Computed values

Q: What does PBEsol+DMFT give for a nickel substitutional on tin (Ni_{Sn}) in LiNbO3-type zinc metastannate (space group R3c) (1 of 8 replaced)?
A: The largest lasting magnetic moment of any d shell in the paramagnetic regime is 0.031 μB and the maximum equal-time d-shell moment is 1.203 μB.

Task: estimate the PBEsol result for the (101) surface of AcZnAsO (space group P4/nmm) (7.6 Å film).
Answer: surface energy γ 0.80 J/m^2

Task: estimate the r2SCAN result for the neutral rhodium vacancy (V_{Rh}) (next to 2 Pd, 8 Rh and 2 Ru) in PdRh6Ru (space group P4/mmm) (32 atoms per supercell, pure elements as reference).
Answer: ΔE_f 1.84 eV

Task: estimate the r2SCAN+D3(BJ) result for a gold substitutional on molybdenum (Au_{Mo}) in MgMoN2 (space group P63/mmc) (1 of 8 replaced).
Answer: substitution energy 9.50 eV

Q: What does r2SCAN give for the (010) CSi5Sn2 surface (space group Cm) (5.8 Å slab)?
A: The work function φ is 4.82 eV.

Task: estimate the PBEsol result for the (100) Ge3SiSn2 surface (space group I-4m2) (H-terminated 4.2 Å slab).
Answer: valence band maximum below the vacuum level 4.74 eV

Task: estimate the PET-MAD-S 1.6 (machine-learned potential) result for Mg3Y3Ir2Au (space group P-62m).
Answer: elastic stiffness coefficient c44 48.33 GPa, Poisson's ratio (Hill) 0.328, v_L (polycrystal) 4.031 km s⁻¹, transverse acoustic velocity v_T in polycrystalline form 2.039 km s⁻¹ and Debye temperature from elastic wave velocities 246.7 K

Q: What does r2SCAN give for CrCu3Pt4 (space group C2/m)?
A: The D(E) averaged from about 0.4 eV below to about 0.4 eV above E_F is 0.617 states/eV per atom and the largest local spin magnetic moment μ_spin is 3.025 μB.

Task: estimate the SOGGA11 result for Si substituting for Sb (site 2 of 3) in Y6Sb5Se (space group C2/m) (1 in 15) (remark: doubtful: it includes the strain energy of another functional's geometry).
Answer: substitution energy 1.09 eV

Q: What does r2SCAN give for a neutral niobium-on-molybdenum antisite defect (Nb_{Mo}) in MoNb6Sn (space group Pm-3) (32-site supercell)?
A: The average outward breathing displacement of the defect's nearest neighbours is 0.025 Å and the displacement d_max of the most displaced host atom is 0.025 Å.

Q: What does PBEsol give for CrRu5 (space group Cm)?
A: The closest atom–atom distance is 2.578 Å.

Task: estimate the r2SCAN result for Sr6RhSb2 (space group P-62m).
Answer: calculated band gap E_g 0.00 eV

Task: estimate the HISS result for the (11-20) Mg2Pd2Sc surface (space group P-3m1) (9.0 Å slab).
Answer: work function φ 3.71 eV

Q: What does LDA give for yttrium iodide (space group R-3)?
A: The calculated minimum direct energy gap is 2.938 eV.

Q: What does HSE06 give for CCr2Lu2Si2 (space group Fmmm)?
A: The volume is 15.3 Å³ per atom.

Q: What does r2SCAN give for potassium sulfite (space group P-3m1)?
A: The lattice constant a is 5.941 Å and the cell parameter along the c axis is 6.964 Å.
As measured, it has a = 5.915, c = 6.968 Å (cell quoted from ICSD 60762).

Task: estimate the PBEsol result for the (110) BiNbZr2 surface (space group P4/mmm) (12.9 Å slab).
Answer: surface energy γ 1.36 J/m^2

Q: What does r2SCAN+D3(BJ)+SOC give for the (10-10) Ge2Pd3SiTi3 surface (space group P-62m) (11.3 Å slab)?
A: The work function φ is 3.71 eV.

Task: estimate the LDA result for GaLuO3 (space group R-3c).
Answer: electron band mass 0.38 mₑ

Task: estimate the PET-OMat-S (machine-learned potential) result for a neutral La vacancy in MgLa2Ni3Sb4 (space group P-4m2) (30-atom cell, from the pure elements).
Answer: ΔE_f 3.16 eV

Q: What does vdW-DF-cx give for a sulfur substitutional on nitrogen (S_{N}) (next to 3 V and 3 W) in CrN4V2W (space group P-6m2) (1 of 16 replaced)?
A: The D(E) averaged from about 0.4 eV below to about 0.4 eV above E_F is 0.531 states/eV per atom.

Task: estimate the r2SCAN+rVV10 result for the (010) manganese carbonate surface (space group P2/c) (14.3 Å slab) (remark: not the ground state).
Answer: valence band maximum below the vacuum level 5.54 eV

Q: What does PBEsol give for Br3Cs3CuFr (space group Amm2)?
A: The formation energy is -1.24 eV atom⁻¹.

Task: estimate the rVV10 result for HfSe8Ti2Zr (space group C2/m).
Answer: D(E) averaged from about 0.4 eV below to about 0.4 eV above E_F 0.305 states/eV per atom, Hill shear modulus 22.82 GPa, polycrystalline Young's modulus (Hill) 56.71 GPa and Poisson's ratio (Hill) 0.243